Compound; Symmetry; Case; Method; Result; lab value
Mn2Mo3O8; P63mc; -; r²SCAN0; theoretical minimum direct band gap 3.70 eV; -
hcp Hf; -; -; HSEsol; B0 115 GPa; bulk modulus 109 GPa (300 K)
RhSi; P2_1/c; -; r2SCAN; formation enthalpy -0.8 eV per atom; RhSi (P213): formation enthalpy -122.17 kJ/mol, or -0.63312 eV/atom
CdSb; Pbca; -; rVV10; "elastic stiffness c33 63.1 GPa; elastic stiffness c44 11.8 GPa; elastic stiffness c66 17.7 GPa"; -
CuFeS2; I-42d; -; vdW-DF2; μ_spin(Fe) 3.06 μ_B; ordered moment 3.85 μB (chalcopyrite, tetragonal, for Fe, powder neutron diffraction)
B2 TiRu; Pm-3m; -; PBE+D3; formation enthalpy -0.8 eV per atom; formation enthalpy -154 kJ/mol (by calorimetry)
α-Bi2Mo3O12; -; on the r2SCAN structure; G₀W₀@HSE06; theoretical minimum direct band gap 4.48 eV; band gap 2.88 eV
Ni2Si; Pnma; -; revTPSS; V/N 11 Å3/atom; volume 10.92 Å³/atom (diffraction)
tetragonal U3Si; -; -; BLYP; μ_spin(U) 0.00 μ_B; -
t-Te; -; on the r2SCAN+rVV10 structure; PBE0; theoretical band gap 1.2 eV; band gap 0.33 eV
C1b MnNiSb; -; -; r²SCAN+D4; "μ_spin(Mn) 3.86 μ_B; μ_spin(Ni) 0.18 μ_B"; ordered moment 3.85 μB (half-Heusler, for Mn, spin moment only, XMCD sum rules), ordered moment 0.19 μB (for Ni, at 15 K, by polarised neutron scattering)
monoclinic SrAl2O4; -; on the r2SCAN structure; DD-r²SCANH with spin-orbit coupling; theoretical band gap 8.0 eV; optical gap 6.5 eV (onset of fundamental absorption in VUV spectra)